Simulation summary

| Compound | Symmetry | Theory | ε$_{s}$ | experiment |
|---|---|---|---|---|
| orthorhombic BaSi$_{2}$O$_{5}$ | Pnma | r2SCANh | 8 | static permittivity = 6.7 (polycrystal, 92% dense, Hakki-Coleman resonator) |
| La2MgTiO6 | P21/c | BLYP | 39 | static permittivity = 27.6 (powder, microwave resonator) |